DFT results

According to MACE-MPA-0 (machine-learned potential), TaSi (Pm-3m) has a formation energy of -0.10 eV per atom. According to PBE, W3Ag (Pm-3m) has a formation energy of 0.54 eV per atom. At the LDA level, NaAsCO (R3m) shows a formation energy of -0.33 eV per atom. At the PET-MAD-S 1.6 (machine-learned potential) level, RuIrAgMo (P3m1) shows a formation energy of 0.19 eV per atom. At the LDA level, BPSe4 (I-4) shows a formation energy of -0.06 eV per atom. According to r2SCAN, RbLuSe2 (R-3m) (remark: doubtful: it includes the strain energy of another functional's geometry) has a formation energy of -1.96 eV per atom. According to r2SCAN, Rb4ClF3 (Pm-3m) (remark: doubtful: it includes the strain energy of another functional's geometry) has a formation energy of -2.62 eV per atom. According to PBEsol, TiNb3H8 (Pm-3m) has a formation energy of -0.42 eV per atom. At the AM05 level, zinc aluminate spinel (remark: doubtful: it includes the strain energy of another functional's geometry) shows a formation energy of -2.64 eV per atom. Experiment gives ZnAl2O4 (Fd-3m) a formation enthalpy of -493.6 kcal/mol (gahnite, 298 K). According to PBEsol, Ca2AsBr (R-3m) has a formation energy of -1.62 eV per atom. According to PBEsol, Y3Mg2Tl (P-3m1) has a formation energy of -0.25 eV per atom. At the MACE-MPA-0 (machine-learned potential) level, TiMoHfC (P63mc) shows a formation energy of -0.26 eV per atom. At the PBEsol level, ZrTa2C3 (P-3m1) shows a formation energy of -0.80 eV per atom. According to WC, L12 scandium trialuminide (remark: doubtful: it includes the strain energy of another functional's geometry) has a formation energy of -0.49 eV per atom. As measured, it has a formation enthalpy of -174 kJ/mol, or -0.451 eV/atom (L12 ordered cubic, 300 K). According to PBEsol, TaSiB2 (R-3m) has a formation energy of 0.28 eV per atom. According to PET-OMAD-S (machine-learned potential), ScAu2 (I4/mmm) has a formation energy of -0.85 eV per atom. In the lab, it shows a formation enthalpy of -0.8644 eV/atom (high-temperature direct synthesis calorimetry). According to r2SCAN, Mo2TaC2N (P-3m1) has a formation energy of -0.28 eV per atom. At the PBE level, w-aluminium nitride shows a formation energy of -1.41 eV per atom. When it is measured, the formation enthalpy is -76.1 kcal/mol (298 K, dissociation pressure). According to PBEsol, Ta3Sn (Pm-3n) has a formation energy of -0.08 eV per atom. At the PBEsol level, Lu3InC (Pm-3m) shows a formation energy of -0.59 eV per atom. At the rSCAN level, HgZn2SeTe2 (I-4m2) (remark: doubtful: it includes the strain energy of another functional's geometry) shows a formation energy of -0.49 eV per atom. According to r2SCAN, TaRuGe (P4/nmm) has a formation energy of -0.32 eV per atom. At the optB88-vdW level, TaTiC2 (R3m) (remark: doubtful: it includes the strain energy of another functional's geometry) shows a formation energy of -0.32 eV per atom. According to PBEsol, AlB2-type tantalum diboride has a formation energy of -0.71 eV per atom. As measured, it has a formation enthalpy of -50.2 kcal/mol. According to r2SCAN, Au2CuIn (P3m1) has a formation energy of 0.05 eV per atom. At the MS2 level, AuBaAs (P-6m2) shows a formation energy of -0.94 eV per atom. According to PBEsol, NiCuAl (I4mm) has a formation energy of -0.35 eV per atom. According to SevenNet-l3i5 (machine-learned potential), Cu3LaAl2O6 (C2/m) has a formation energy of -2.04 eV per atom. According to LDA, L12 AgPd3 has a formation energy of -0.01 eV per atom. According to PBE, Ga2InAs2Sb (I-4m2) has a formation energy of -0.24 eV per atom. At the PBEsol level, MgCdZnS3 (P3m1) shows a formation energy of -0.93 eV per atom. According to PBEsol, MoZrTiN3 (I4mm) has a formation energy of -1.35 eV per atom.